{"formula": "palladium diselenide", "sg": "P6_3/mmc", "xc": "rVV10", "calculated band gap [eV]": 0.00, "measured": "PdSe2 (layered pentagonal, Pbca): band gap 0.49 eV (300 K, photoconductor spectral response)"}
{"formula": "InAl3As4", "sg": "P2/m", "case": "external pressure of 2.5 GPa", "xc": "PBEsol", "calculated band gap [eV]": 0.00}
{"formula": "zinc-blende gallium phosphide", "sg": "F-43m", "xc": "HSE06@PBE", "calculated band gap [eV]": 2.22, "measured": "band gap 2.3 eV (zinc-blende, indirect)"}
{"formula": "Zn2STe", "sg": "P-4m2", "case": "-1% equibiaxial strain in (001)", "xc": "HSE06@PBE", "calculated band gap [eV]": 1.70, "measured": "unstrained ZnS0.5Te0.5 (alloy): band gap 2.36 eV"}
{"formula": "Cd2SSe", "sg": "I2_12_12_1", "case": "+2% (001) biaxial strain, out-of-plane dimension fixed", "xc": "TPSS", "calculated band gap [eV]": 0.87}
{"formula": "W3MoSe6Te2", "sg": "P-6m2", "xc": "HSE06", "calculated band gap [eV]": 0.57}
{"formula": "BaSrCl4", "sg": "P4/mmm", "xc": "GW (G0W0@PBE)", "calculated band gap [eV]": 7.53}
{"formula": "La2FeAl3", "sg": "R-3m", "xc": "PBE", "calculated band gap [eV]": 0.00}
{"formula": "lead titanate", "sg": "P4mm", "case": "+2.4% equibiaxial strain in (100)", "xc": "HSE06", "calculated band gap [eV]": 2.77}
{"formula": "chalcopyrite CuInSe2", "sg": "I-42d", "xc": "HSE06", "calculated band gap [eV]": 0.77, "measured": "band gap 1.04 eV (chalcopyrite, 300 K)"}
{"formula": "HfTi3N4", "sg": "C2/m", "case": "-3% (100) biaxial strain, out-of-plane dimension fixed", "xc": "PBE", "calculated band gap [eV]": 0.00}
{"formula": "Mg2CdZn2O5", "sg": "R3m", "xc": "PBEsol", "calculated band gap [eV]": 0.59}
{"formula": "Sc2V2PtCu", "sg": "P4/mmm", "xc": "LDA", "calculated band gap [eV]": 0.00}
{"formula": "BST50", "sg": "Amm2", "xc": "PBE", "calculated band gap [eV]": 2.16, "measured": "Ba0.5Sr0.5TiO3 (alloy, Pm-3m): optical gap 3.2 eV (film, spin-coated at 8000 rpm on Si(100), annealed 850 C, reflectance Tauc plot)"}
{"formula": "calcium orthogermanate", "sg": "P2_1/c", "xc": "HSE03", "calculated band gap [eV]": 5.52}
{"formula": "Cs2Ba3Sr3", "sg": "R3m", "xc": "AM05", "calculated band gap [eV]": 0.00}